Task: estimate the MS2 result for monoclinic Al3GaAs2Sb2 (Cm) (remark: doubtful: it includes the strain energy of another functional's geometry).
Answer: heat of formation -0.34 eV/atom

Task: estimate the WC result for the (101) face of tetragonal Ga4V2Sc (I4/mmm) (16.0 Å film) (remark: doubtful: it includes the strain energy of another functional's geometry).
Answer: surface formation energy 1.72 J/m²

Q: What does HSE give for a Mn-on-Cd substitution (MnCd) (site 1 of 3) in monoclinic Cd3Mg2Te5 (Cm) (1 in 9)?
A: The calculated largest spacing between adjacent energy levels near the Fermi level is 2.121 eV, the calculated energy gap between occupied and unoccupied states is 2.121 eV, the total spin moment per cell is 5 μB and the largest single-site spin moment (m_max) is 4.494 μB.
As measured, Cd0.6Mg0.4Te (alloy, F-43m) has a band gap of 2.35 eV (film, 5 K).

Q: What does OFR2 give for Cu3Ru3Ir2 (P-3m1)?
A: The density of electronic states g(E) within roughly 0.4 eV on either side of the Fermi level is 0.843 states/eV per atom.